First-principles data

1. Bi1 Sb1 Se2 Te1 (R3m), sheet, 1 ML: HSE06@PBE calculated band gap E_g 1.35 eV; vs measured: bulk Bi1 Sb1 Se2 Te1 (tetradymite solid solution, R-3m): band gap 0.3 eV (77 K, scanning tunneling spectroscopy)
2. chernovite-(Y) (yttrium arsenate), (110) face, d_slab = 7.5 Å: HSE06@PBE IP 8.86 eV
3. CuCrS2 (copper chromium disulfide) (R3m), (11-20) face, d_slab = 5.2 Å: SCAN net spin moment 0.75 μB per atom
4. ordered Hf0.25Zr0.75(0001) slab (P6_3/mmc), d_slab = 7.6 Å: PBE surface energy γ 1.77 J m⁻²
5. Ge5 Si6 Sn1 (P1), Bi atom occupying a Ge lattice site (next to 3 Ge and 1 Si), 1/10 substitution: PBE a 4.055 Å, unit-cell parameter b 7.088 Å, c-axis length 10.67 Å, average distance from the impurity site to the 4 nearest atoms 2.727 Å, relative change in volume per atom 3.480 %
6. SnBiSbS4 (R3m): LDA mean atomic volume 23.4 Å^3/atom
7. NiAs-type SnCu(11-20) slab, d_slab = 4.1 Å: MACE-MPA-0 (machine-learned potential) surface energy γ 0.66 J m⁻²
8. ordered Nb0.5Ta0.5TiO4 (C2/m): MACE-MPA-0 (machine-learned potential) (remark: doubtful: the cell and its end members may not have kept one structure) energy of mixing ΔE_mix (reference states: NbTi3O8 and NbTa3O8, both in space group C2/m) -23.93 meV/atom
9. In3GaTe2Se2 (P3m1), neutral Se vacancy (next to 3 In), 32-atom cell, from the pure elements: MACE-MPA-0+D3(BJ) (machine-learned potential) defect formation energy 2.43 eV
10. Na1 S2 Yb1 (R-3m), neutral Yb-site vacancy, supercell of 28 atoms: r²SCAN (remark: 4f levels left out; 4f moments left out) net spin magnetic moment per cell 3 μ_B, maximum spin magnetic moment on a single atom 0.264 μ_B
11. ordered Cd0.5Zn0.5S0.5Se0.5 (Pmm2), neutral Zn-on-Cd antisite, 32-atom supercell at +0.75% (100) epitaxial strain ({100} in tetragonal indexing), pure-element chemical potentials: PET-OMAD-S (machine-learned potential) defect formation energy -0.22 eV
12. Co1 Fe2 Mn1(110) slab (P4mm), d_slab = 5.9 Å: PBEsol E_vac − E_F 4.87 eV